DFT results

CsMnBiCl6 (space group P312) was studied in HSE, where its largest spin moment on one atom equals 4.560 μB.
hexagonal Gd2O3 was studied in HLE17, where its largest spin moment on one atom equals 6.646 μB.
When TlMnCl3 (phase not stated) is measured, the ordered moment is 4.7 μB (for Mn, 4.2 K, neutron diffraction). cubic perovskite TlMnCl3 was studied in DFT-LDA (remark: doubtful: the result may have an error that comes from the set-up or the analysis), where its largest spin moment on one atom equals 4.172 μB.
Ti3Au2In (space group P4/mmm) (P = 4 GPa) was studied in GGA-PBEsol (remark: doubtful), where its largest spin moment on one atom equals 0.000 μB.
RaCrS2 (space group P4/nmm) (+1.5% biaxial strain parallel to (001)) was studied in HISS, where its largest spin moment on one atom equals 3.492 μB.
MnSe (space group P63/mmc) (spins up-up-down-down) was studied in HSE, where its largest spin moment on one atom equals 4.322 μB.
Within r²SCAN, Hf6MnAsP (space group P-6) (FM) (remark: doubtful) is found to have a largest spin moment on one atom of 1.865 μB.
fergusonite-type EuTaO4 was studied in HSE, where its largest spin moment on one atom equals 5.895 μB.
TiMn2S6 (space group C2/m) was studied in r2SCAN+rVV10, where its largest spin moment on one atom equals 3.117 μB.
Within HLE17, Sr2CuP2O8 (space group C2/m) is found to have a largest spin moment on one atom of 0.583 μB.
Within HSE, KRbNaHoF6 (space group P4/nmm) is found to have a largest spin moment on one atom of 3.928 μB.
Within HSE, InTi4NiSe8 (space group F-43m) is found to have a largest spin moment on one atom of 0.559 μB.
Cs2CaV2O7 (space group I4/mmm) was studied in r²SCAN, where its largest spin moment on one atom equals 0.000 μB.
Na3CrBr6 (space group P-31c) (on the lattice of Na3CrCl6) was studied in GGA-PBEsol, where its largest spin moment on one atom equals 2.714 μB.
VSSe (space group Cm) was studied in r2SCAN+D3(BJ), where its largest spin moment on one atom equals 1.066 μB.
Experimentally, unstrained CuCrO2 (R-3m) has an ordered moment of 2.8 μB (single crystal, for Cr, 5 K, neutron diffraction). 2H delafossite CuCrO2 (-0.75% biaxial strain parallel to (0001)) was studied in DFT-LDA, where its largest spin moment on one atom equals 2.623 μB.